Calculated properties

Formula	Symmetry	System	Functional	V/N [Å³/atom]	lab value
ordered PdNi2Zn0.5Cd2.5	I4/mmm	pressurized to 4.5 GPa	r2SCAN	14.5	-
NiPt5Cu4Ga2	C2/m	pressurized to 12 GPa	SOGGA	12.5	-
Ga3AlP3As	R3m	-	r2SCAN	20.9	-
Cd2GeSe4	I-42m	-	r2SCAN	28.7	-
alpha-GeSe	-	-	rVV10	25.0	volume = 22.91 Å³/atom (diffraction)
BaRh2GaAs	I4mm	-	LDA	20.0	-
Sn3PbGe8	Cm	-	PBEsol	27.0	-
SnPtS4	P-3m1	+4.5% uniaxial strain along [1-100]	PET-OMat-S+D3(BJ) (machine-learned potential)	20.0	-
BaAgGa3	I4mm	+1.6% biaxial strain in the (001) plane	PBEsol	22.6	-
Al3PSb2	Imm2	+3% biaxial strain in the (001) plane	PBEsol	26.7	-
Ba2Cu2SSe2	C2/m	-	PET-OMAD-S (machine-learned potential)	23.6	-
Cd4Zn3S5Te2	R3m	-	r²SCAN+D3(BJ)	24.9	-